DFT results

1. trigonal GaCoMn (space group P-3m1): DFT (r2SCAN) mean atomic volume 12.7 Å³ per atom
2. MnTi2O4 (space group P41), u: 6.5, double counting: following, bands: pbesol, kelvin: 600: PBEsol+DMFT at 600 K with U = 6.5 eV, paramagnetic gap in the paramagnetic DMFT spectral function 0.3 eV, largest long-lived local moment of the paramagnet along a single axis from dynamical mean-field theory 4.82 μ_B, maximum root-mean-square z component of the instantaneous local moment in DMFT 4.84 μ_B
3. MgScHfTiO6 (space group R3): DFT (r2SCAN) mean atomic volume 11.3 Å³ per atom
4. tetragonal Hg2Cu2O5 (space group I4_1/a): r2SCAN+rVV10 calculated direct band gap 0.32 eV
5. BaIr2O6 (space group P4/m): DFT (r2SCAN) mean atomic volume 12.9 Å³ per atom
6. tetragonal Bi2MnSr (space group I4/mmm): DFT (r2SCAN) r2SCAN saturation magnetization μ_0M_s 0.00 T
7. BaMgO2 (space group P3121), (10-10) surface: DFT (r2SCAN) E_surf 1.05 J/m^2
8. In2Cr2O7 (space group Cc): DFT (r2SCAN) formation energy from the elements -1.95 eV atom⁻¹
9. orthorhombic Mo2TaZr3B2CN3 (space group Amm2): DFT (r2SCAN) formation energy from the elements -1.25 eV atom⁻¹
10. monoclinic Ag2LiF6 (space group C2/c): DFT (r2SCAN) modulus of elasticity in shear 21 GPa, Young's modulus (Y) 57 GPa
11. Zn2GaAlSb2Se2 (space group P21): r2SCAN+rVV10 formation energy from the elements -0.48 eV atom⁻¹
12. hexagonal Gd2La6O11 (space group P6_3mc): DFT (r2SCAN) magnetic moment per atom 0.00 μ_B/atom
13. LaSc3O6 (space group P21/c): DFT (r2SCAN) formation energy from the elements -3.80 eV atom⁻¹
14. Al(AsF6)F2 (space group C2/m): DFT (r2SCAN) formation energy from the elements -2.87 eV atom⁻¹
15. cubic Ni2Tl2O7 (space group Fd-3m): DFT (r2SCAN) mean atomic volume 10.7 Å³ per atom
16. FeWBr3Cl3 (space group Pmma): r2SCAN+U+rVV10 maximum atomic magnetic moment μ_max 4.05 μ_B, magnetization 0.00 T, energetic preference for ferromagnetism over the lowest-lying alternative ordering -123 meV per magnetic atom
17. beta-SnSe: hybrid DFT (HSE06) calculated bandgap energy 0.48 eV [measured: SnSe (Pnma): band gap 0.9 eV (indirect)]
18. monoclinic GaTl3Sb4 (space group Pm): r2SCAN+rVV10 formation energy from the elements 0.00 eV atom⁻¹
19. monoclinic ZrAs2O5 (space group C2/c): r2SCAN+rVV10 mean atomic volume 13.4 Å³ per atom
20. RuIrO3 (space group Pm): DFT (r2SCAN) maximum atomic magnetic moment μ_max 0.57 μ_B, magnetization 0.00 T
21. V3SeF7 (space group C2/c): r2SCAN+U mean atomic volume 14.9 Å³ per atom
22. tetragonal In2CaTe4 (space group P4/nbm): r2SCAN+rVV10 bulk modulus B0 29 GPa
23. LiCo2Rh (space group P-3m1): DFT (r2SCAN) (remark: the magnetic order is undecided) maximum atomic magnetic moment μ_max 2.04 μ_B, magnetization 0.96 T, spin polarization ratio at the Fermi energy (absolute value) 54 %, energetic preference for ferromagnetism over the lowest-lying alternative ordering 1 meV per magnetic atom
24. cubic IrNiBa2O6 (space group Fm-3m): r2SCAN+U modulus of elasticity in shear 76 GPa, Young's modulus (Y) 194 GPa
25. monoclinic In2CuGeO6 (space group P2_1/c): DFT (r2SCAN) calculated direct band gap 1.75 eV
26. V3In (space group Pm-3n): DFT (PBEsol) density 7.54 g/cm³, E_compound − E_competing phases 133 meV per atom, DOS at EF 2.05 per eV per atom
27. orthorhombic CrMgO4 (space group Cmcm): hybrid DFT (HSE06) calculated bandgap energy 3.78 eV
28. cubic Mn3LiTe4 (space group Pm-3m): DFT (r2SCAN) magnetic moment per atom 1.75 μ_B/atom
29. rhombohedral KTiC2N4 (space group R-3m), double counting: fixed, bands: r2scan, kelvin: 600: r2SCAN+DMFT at 600 K with no U on the anions and a fixed double counting, paramagnetic largest long-lived local moment of the paramagnet along a single axis from dynamical mean-field theory 0.89 μ_B, maximum root-mean-square z component of the instantaneous local moment in DMFT 1.50 μ_B
30. tetragonal Cu2Co3H3 (space group I4/mmm): DFT (r2SCAN) calculated bandgap energy 0.00 eV
31. AgTe (space group P-1): the learned potential PET-MAD, at its own relaxed structure and not DFT's volume V after geometry optimisation with a machine-learned force field 27.84 Å³ per atom, formation energy ΔEf with structures relaxed and evaluated by a machine-learned interatomic potential -0.047 eV atom⁻¹, MLIP energy above competing phases (MLIP-relaxed structures) 37 meV per atom [measured: AgTe (Pnma): volume 25.74 Å³/atom (diffraction)]
32. Fe3GaSb2 (space group P6/mmm): DFT (r2SCAN) magnetic moment per atom 1.20 μ_B/atom